| Formula | Symmetry | Case | Theory | Remark | Result | observed |
|---|---|---|---|---|---|---|
| CuCoNiAl3 | P3m1 | - | PET-OMat-S (machine-learned potential) | - | lowest optical phonon frequency at Γ (imaginary shown as negative) 121.2 cm-1 | - |
| Mn2FeCo | P4/mmm | - | PBEsol | - | ρ_calc 8.613 g/cm³; mean nearest-neighbour distance 2.408 Å; a-axis lattice constant 2.784 Å; lattice parameter c 5.587 Å; average Co-site bond length (8 nearest neighbors) 2.426 Å | - |
| Ge2Al2O5 | P-3m1 | on the lattice of Ge2Ga2O5 | r²SCAN+rVV10 | - | harmonic mean of the directional hole effective masses 1.242 m0 | - |
| WAs | I41md | - | LAK | - | calculated band gap E_g 0.0 eV | - |
| TiGa | P4/mmm | on the lattice of MnGa | PBEsol | - | DOS within ~0.2 eV of E_F 0.599 states/eV per atom; mean magnitude of the group velocity on the Fermi surface 4.739 10⁵ m/s | - |
| WVMo2Te8 | P3m1 | - | r2SCAN | doubtful: the gap is so narrow that the bands may be crossed or inverted | calculated band gap E_g 0.1 eV | - |
| ordered YTe0.5Se0.5 | R-3m | - | r2SCAN | doubtful | mean magnitude of the group velocity on the Fermi surface 4.848 10⁵ m/s | - |
| ordered Mg0.5Zn0.5O | P3m1 | (10-10)-plane biaxial strain: +1% | PET-OMAD-S+D3(BJ) (machine-learned potential) | - | average volume per atom 12 Å³ per atom | - |
| Ta3VO10 | Amm2 | - | r2SCAN | - | calculated lowest direct bandgap 2.354 eV | - |
| Cu6Zn | R-3m | - | PET-OMat-S (machine-learned potential) | - | average volume per atom 12 Å³ per atom | - |
| RuPt | P4/mmm | -1.6% biaxial strain in the (001) plane | r2SCAN | - | DOS within ~0.2 eV of E_F 1.297 states/eV per atom; mean magnitude of the group velocity on the Fermi surface 5.002 10⁵ m/s; ⟨σ_∥⟩ (tension positive) -7.599 GPa | - |
| Si3N2P2 | P21/m | - | PBEsol | - | average volume per atom 14 Å³ per atom | - |
| Zr3HfO8 | Amm2 | +0.75% biaxial strain in the (001) plane | MACE-MPA-0+D3(BJ) (machine-learned potential) | - | average volume per atom 12 Å³ per atom | - |
| ordered Mg0.25Zn0.75O | Pmm2 | (001)-plane biaxial strain: -3% | rigid-ion Morse (force field) | - | average volume per atom 12 Å³ per atom | - |
| ordered Cd0.25Hg0.75S0.5Se0.5 | P3m1 | - | PBE | - | ρ_calc 6.793 g/cm³; mean nearest-neighbour distance 2.634 Å; a-axis lattice constant 4.324 Å; lattice parameter c 14.14 Å; average Hg-site bond length (4 nearest neighbors) 2.659 Å | - |
| CuBiNb2O6 | Pmm2 | - | PBE | doubtful: the gap is so narrow that the bands may be inverted | harmonic mean of the directional hole effective masses 0.774 m0 | - |
| LiGa3 | Pm-3m | - | PBEsol | without LO-TO splitting | highest-frequency Γ mode without LO–TO splitting 317 cm-1 | - |
| silver monobromide | - | ultrathin sheet | PBEsol | - | mean nearest-neighbour distance 2.726 Å; thickness d from the bottommost to the topmost atom 3.498 Å; a-axis lattice constant 4.182 Å; average Br-site bond length (4 nearest neighbors) 2.726 Å | - |
| Nb10FeSn7 | P-31m | - | PBE | - | average volume per atom 19 Å³ per atom | - |
| cubic zirconium(IV) oxide | - | - | LAK | - | calculated lowest direct bandgap 4.311 eV | ZrO2 (monoclinic, P21/c): smallest direct gap = 5.3 eV (electron energy loss spectroscopy) |
| Li2VOsO6 | R3 | - | LAK | doubtful: it includes the strain energy of another functional's geometry | formation enthalpy -2.0 eV per atom | - |
| CaBiS2F | P4/nmm | - | r2SCAN | doubtful: it includes the strain energy of another functional's geometry | formation enthalpy -2.0 eV per atom | - |
| Ca4GeN4 | P21/c | - | PBEsol | - | average volume per atom 15 Å³ per atom | - |
| ordered Zr0.5Ti0.5O2 | Pmn21 | (001)-plane biaxial strain: -2% | PBEsol | - | a-axis lattice constant 3.814 Å; b-axis lattice constant 6.109 Å; lattice parameter c 9.488 Å; ρ_calc 3.051 g/cm³; mean nearest-neighbour distance 1.878 Å; minimum distance from O to its nearest neighbors 1.770 Å | unstrained Zr0.5Ti0.5O2 (orthorhombic, Pbcn): density = 5.15 g/cm³ (theoretical density from unit cell) |